{"formula": "tetragonal HfV₂", "sg": "I4₁/amd", "xc": "r²SCAN", "bulk modulus [GPa]": 118, "experiment": "HfV2 (Fd-3m): bulk modulus 117 GPa (sound velocity)"}
{"formula": "orthorhombic Sb₂Se₅Si", "sg": "Cmc2₁", "xc": "r2SCAN+rVV10", "density [g/cm³]": 4.53, "energy above competing phases [meV/atom]": 117, "cohesive energy [eV/atom]": 3.24}